Al2KSbO6 (C2/m, no. 12) by r²SCAN => V/N 14.3 A^3/atom
GaPtRh3Mg4 (I4mm, no. 107) by r²SCAN => V/N 15.2 A^3/atom
Ni2PrSb2 (P4/nmm, no. 129) by r²SCAN => V/N 19.9 A^3/atom
PtSc2 (P-62m, no. 189) by r²SCAN => V/N 20.4 A^3/atom; vs expt.: PtSc2 (Pnma): volume 20.24 Å³/atom (diffraction)
InNi2Th2 (P4/mbm, no. 127) by r2SCAN+rVV10 => V/N 21.3 A^3/atom
LaZrPtH (P4/nmm) by r²SCAN => V/N 20.1 A^3/atom
SnGa2O4Cl2 (C2/m, no. 12) by r2SCAN+rVV10 => V/N 17.1 A^3/atom
Zr2LuTe6 (P-31m, no. 162) by GGA-PBE => V/N 32.7 A^3/atom
Ga2HgSeS3 (P1, no. 1) by HSE06+D3 => V/N 22.5 A^3/atom
Al4ThPr (P6/mmm, no. 191) by r²SCAN => V/N 23.9 A^3/atom
NdCoAl2 (Cmcm) by r²SCAN => V/N 18.8 A^3/atom
Ru2CsS2 (I4/mmm, no. 139) by GGA-PBE => V/N 22.0 A^3/atom
K2NiF4-type Cs2CdCl4 (I4/mmm) by r2SCAN+rVV10 => V/N 33.0 A^3/atom; vs expt.: volume 33.36 Å³/atom (diffraction)
Co2TbGe2 (I4/mmm, no. 139) by r²SCAN => V/N 15.8 A^3/atom; vs expt.: volume 16.00 Å³/atom (diffraction)
Be2ZnO3 (Cmc21, no. 36) by r²SCAN => V/N 8.2 A^3/atom
pyrochlore Cd2Sb2O7 by r2SCAN+rVV10 => V/N 12.3 A^3/atom